DFT results

Compound; Symmetry; System; Functional; Remark; Result; experimental value
B1 BrRb; -; -; optB88-vdW; -; average volume per atom 40.9 Å³ per atom; volume = 40.65 Å³/atom (diffraction)
F6K2Sn; Fm-3m; -; PET-OMat-S (machine-learned potential); -; average volume per atom 18.2 Å³ per atom; -
w-BN; P63mc; -; non-SCC DFTB (tight binding); without LO-TO splitting; ω_max(Γ) 962 cm-1; BN (hexagonal, P63/mmc): highest zone-centre phonon = 1370 cm⁻¹ (Lorentz oscillator parameters from literature infrared data)
rutile O2Sn; -; +0.5% strain applied along the [001] axis; AM05; -; "E(ε) − E(0) 0.263 meV/atom; uniaxial stress (tension positive) 1.322 GPa"; -
2H-AlN; -; under 8 GPa pressure; DFT (LDA); -; computed energy band gap 4.52 eV; AlN (P63mc) at ambient pressure: band gap = 6.23 eV (300 K)
zinc-blende BP; -; under 6 GPa pressure; PET-MAD-S 1.6 (machine-learned potential); -; "directionally averaged lattice thermal conductivity κL at 300 K 536.3 W/(m K); direction-averaged lattice contribution to the thermal conductivity at 300 K with every element isotopically pure 596.4 W/(m K)"; BP (zincblende, F-43m) at ambient pressure: thermal conductivity = 4.6 W/(cm K)
ordered AlP0.5As0.5; R-3m; -; DFT-PBEsol; -; "elastic stiffness c13 70.83 GPa; elastic stiffness c33 151.1 GPa; elastic stiffness c44 58.11 GPa; polycrystalline Poisson's ratio ν (Hill average) 0.286; aggregate compressional wave velocity VP 6.481 km s⁻¹; shear sound speed (polycrystalline) 3.548 km s⁻¹"; -
L12 AuPd3; Pm-3m; -; DFT-PBE; -; "DOS near EF (about ±0.2 eV) 1.289 states/eV per atom; average vF 2.843 10⁵ m/s"; -
β′-AgCd; -; +1.2% strain applied along the [111] axis; DFT (LDA); -; computed energy band gap 0.00 eV; unstrained AgCd (Pm-3m): band gap = 0 eV (metallic, no gap)
Be2MgP2; P-3m1; -; LAK; -; E_f -0.51 eV atom⁻¹; -
HfPtSi; F-43m; -; SevenNet-l3i5 (machine-learned potential); -; "aggregate compressional wave velocity VP 4.060 km s⁻¹; shear sound speed (polycrystalline) 1.710 km s⁻¹; ΘD (elastic) 216.1 K"; -
B2 TiRu; Pm-3m; at 3 GPa; DFT (r2SCAN); -; "DOS near EF (about ±0.2 eV) 0.238 states/eV per atom; average vF 6.785 10⁵ m/s"; -
rhombohedral GeTe; -; biaxial ε∥ = -2%, (0001) plane; DFT-PBE; -; "E(ε) − E(0) 6.716 meV/atom; half-trace of the in-plane stress tensor (compression negative) -1.862 GPa"; -
cubic GaSb; -; biaxial ε∥ = -0.75%, (110) plane; DFT-PBEsol; doubtful; strain perpendicular to the (110) plane 0.259 %; -
hieratite (F6K2Si); -; under 6 GPa pressure; DFT (LDA); -; average volume per atom 11.3 Å³ per atom; F6K2Si (Fm-3m) at ambient pressure: volume = 14.47 Å³/atom (diffraction)
N2Sr2Zn; I4/mmm; biaxial ε∥ = +2.25%, (001) plane; GW (G0W0@PBE); -; computed energy band gap 1.62 eV; -
CdCl2; R-3m; +1.6% strain applied along the [11-20] axis; PBE+D3(BJ); -; "unit cell dimension c 17.37 Å; ρ 4.037 g/cm³; average nearest-neighbor distance 2.642 Å; minimum first-shell coordination distance d_min of Cd 2.642 Å; d_max from Cd to its first coordination shell 2.667 Å; mean transverse strain ε_trans -0.537 %"; "unstrained CdCl2 (CdCl2 type, R-3m): c = 17.48 Å; unstrained CdCl2 (R-3m): density = 4.05 g/cm³ (given as relative density)"
Si2TaZr; P4/mmm; -; DFT-PBEsol; -; bulk modulus B 144 GPa; -
HfPd2Li; Fm-3m; -; DFT-PBEsol; without LO-TO splitting; ω_max(Γ) 382 cm-1; -
AuGeLi2; F-43m; -; PET-OMat-S (machine-learned potential); -; average volume per atom 15.3 Å³ per atom; volume = 14.68 Å³/atom (diffraction)
Ru2CuAl; Pmm2; -; DFT-PBEsol; without LO-TO splitting; ω_max(Γ) 354 cm-1; -
ordered Ga0.5Al0.5N; P3m1; biaxial ε∥ = -1%, (11-20) plane; DFT-PBEsol; -; "a-axis length 3.130 Å; unit cell dimension c 5.049 Å; ρ 4.795 g/cm³; average nearest-neighbor distance 1.899 Å; minimum first-shell coordination distance d_min of Ga 1.925 Å; d_max from Ga to its first coordination shell 1.950 Å"; -
blue gold (AuIn2); -; biaxial ε∥ = -0.8%, (001) plane; DFT (LDA); -; "DOS near EF (about ±0.2 eV) 0.341 states/eV per atom; average vF 11.51 10⁵ m/s"; -
MoN2Ti; P-6m2; -; DFT-PBEsol; without LO-TO splitting; ω_max(Γ) 606 cm-1; -